First-principles data

We ran r²SCAN on NiReB [Pnma] and found that its bulk modulus B0 is 343 GPa.

When Nb₂MgO₄ [Pnnm] is calculated with r²SCAN, the bulk modulus B0 is 178 GPa.

When MgGdBC₂ [C2/m] is calculated with r²SCAN, the bulk modulus B0 is 103 GPa.

We ran r²SCAN on Os₄W [Cmcm] and found that its bulk modulus B0 is 402 GPa.

When MgTeO3 [R-3] is calculated with r2SCAN+rVV10, the bulk modulus B0 is 40 GPa.

When oP10-iron tetraboride is calculated with r²SCAN, the bulk modulus B0 is 283 GPa. When it is measured, the bulk modulus is 252 GPa (orthorhombic Pnnm, 300 K, single crystal X-ray diffraction in diamond anvil cell).

When Mn₂Ti Laves phase (spin-restricted) is calculated with r²SCAN, the bulk modulus B0 is 238 GPa.

We ran r2SCAN+rVV10 on Sc₂ClF₅ [Amm2] and found that its bulk modulus B0 is 30 GPa.